LAK gives cubic CsK in Pm-3m, no. 221 ((001) in-plane biaxial strain of -3%) a DOS near E_F (about ±0.2 eV) of 0.878 states/eV per atom, a ⟨v_F⟩ of 4.764 10⁵ m/s, an energy relative to the unstrained structure of 0.038 meV/atom and a direction-averaged in-plane stress σ_ip (positive for tension) of -0.012 GPa. HSE06@PBE gives a sheet of WMoSe3Te a calculated band gap E_g of 1.73 eV. PBEsol gives cubic perovskite LAO ((001) in-plane biaxial strain of +1%) an average electron effective mass of 0.53 mₑ. Experimentally, unstrained BaTiO3 (Pm-3m) has a band gap of 3.41 eV (thermal gap from high-temperature equilibrium conductivity (above 600 C), conductivity minimum vs PO2). PBE0 predicts that cubic BaTiO3 in Pm-3m (+0.5% uniaxial strain along [110]) has a calculated lowest direct band-gap energy E_dir of 3.901 eV. PBE+D3(BJ) gives trigonal Ti2Sn2S7Se in P3m1, no. 156 (ε_[1-100] = +1.2%, uniaxial) an energy relative to the unstrained structure of 0.940 meV/atom and a longitudinal stress in uniaxial tension (+) or compression (−) of 1.309 GPa. PBEsol predicts that rhombohedral PbMgSeTe in R3m, no. 160 has an orientationally averaged effective hole mass (harmonic average) of 0.274 mₑ. PBE gives hexagonal barium disilicide (BaSi2) in P6/mmm, no. 191 (at 2 GPa) a DOS near E_F (about ±0.2 eV) of 0.581 states/eV per atom. r²SCAN predicts that monoclinic Mg4HfTiO8 in C2/m, no. 12 has a volume of 11.2 Å³ per atom. PET-MAD-S 1.6 (machine-learned potential) gives rhombohedral HfTiCN in R3m, no. 160 a volume of 11.0 Å³ per atom. PBE predicts that Cu3NiSb3As5 in Pm has a DOS near E_F (about ±0.4 eV) of 0.448 states/eV per atom. optB88-vdW gives monoclinic TaPtS4 in P2/m, no. 10 (at 6 GPa) a DOS near E_F (about ±0.2 eV) of 0.577 states/eV per atom. SevenNet-l3i5 (machine-learned potential) gives LaScO3 in P3m1 a lowest zone-center optical phonon frequency (negative if imaginary) of 118.0 1/cm. PBE predicts that trigonal TiSiC2 in P3m1, no. 156 has an enthalpy of formation of -0.15 eV per atom. r²SCAN predicts that Ruddlesden-Popper strontium orthostannate in I4/mmm, no. 139 ((110) in-plane biaxial strain of +1.6%) has a volume of 15.2 Å³ per atom. HSE06@PBE gives monoclinic BaLa2ZrO6 in P2_1/c, no. 14 a calculated lowest direct band-gap energy E_dir of 4.029 eV. PBEsol gives monoclinic Hf2TiC3 in P2/m, no. 10 ((001) in-plane biaxial strain of -3.6%) (remark: doubtful) an energy relative to the unstrained structure of 54.58 meV/atom. PBEsol predicts that Al2NP in P3m1 (+1.2% biaxial strain in the (0001) plane) has a unit-cell edge length a of 3.502 angstrom, a c lattice constant of 5.729 angstrom, a crystal density of 2.700 g/cm^3, a ⟨d_NN⟩ of 2.032 angstrom, a shortest center-to-vertex distance in the N coordination polyhedron of 1.898 angstrom and a maximum distance from N to its first-shell neighbors of 2.074 angstrom. PBEsol gives orthorhombic InCoAu2Sn2 in Immm, no. 71 a total magnetic moment per atom of 0.16 μ_B/atom. PBE predicts that a two-dimensional crystal of manganese chloride (MnCl2) (using the MgCl2 cell parameters) has a calculated band gap E_g of 1.73 eV. PBEsol predicts that rhombohedral SnGe3 in R3m, no. 160 (ε_[0001] = +1%, uniaxial) has a volume of 25.9 Å³ per atom. As measured, GaAs (F-43m) has a band gap of 1.4 eV (zincblende). HSE06@PBE gives cubic gallium arsenide a calculated band gap E_g of 1.10 eV. PBEsol predicts that CaF2-type nickel disilicide has a bulk modulus of 158 GPa. PBE+D3(BJ) gives trigonal NbWMo2S8 in P3m1, no. 156 (uniaxial [1-100] strain of +1.5%, laterally clamped) a ⟨d_NN⟩ of 2.419 angstrom, a shortest center-to-vertex distance in the Nb coordination polyhedron of 2.444 angstrom and a maximum distance from Nb to its first-shell neighbors of 2.452 angstrom. HSEsol predicts that orthorhombic SZO (SrZrO3) in Pnma, no. 62 (uniaxial [010] strain of +1.5%, laterally clamped) has a calculated lowest direct band-gap energy E_dir of 5.293 eV. PBE+D3(BJ) gives Zr2SSe2Te in Cm (remark: doubtful) a DOS near E_F (about ±0.2 eV) of 0.125 states/eV per atom. MACE-MPA-0 (machine-learned potential) predicts that tetragonal MoPd2NiGe2 in P-4m2, no. 115 ((100) in-plane biaxial strain of -2.4%) has an energy relative to the unstrained structure of 6.967 meV/atom and a direction-averaged in-plane stress σ_ip (positive for tension) of -3.309 GPa. LDA gives monoclinic CdMg5Te6 in C2, no. 5 (ε_[010] = +2%, uniaxial) a maximum distance from Cd to its first-shell neighbors of 2.801 angstrom and a mean transverse strain ε_trans of -0.510 %. PBE0@PBE gives a two-dimensional crystal of boron nitride (BN) a calculated lowest direct band-gap energy E_dir of 6.848 eV. PBEsol predicts that cubic CdZnSc4O8 in F-43m, no. 216 (using the CdZnIn4O8 cell parameters) has an average electron effective mass of 0.35 mₑ. r²SCAN predicts that tetragonal Cs3RbPt2Cl12 in P-4m2, no. 115 (remark: doubtful) has an average electron effective mass of 0.88 mₑ. In experiments on unstrained BaSnO3 (Pm-3m), the volume is 13.87 Å³/atom (diffraction). PBEsol gives cubic barium stannate (ε_[110] = +1.5%, uniaxial) a volume of 14.1 Å³ per atom. r2SCAN+D4 gives rhombohedral GaAlP2 in R3m, no. 160 ((0001) in-plane biaxial strain of +1.2%) a volume of 20.6 Å³ per atom.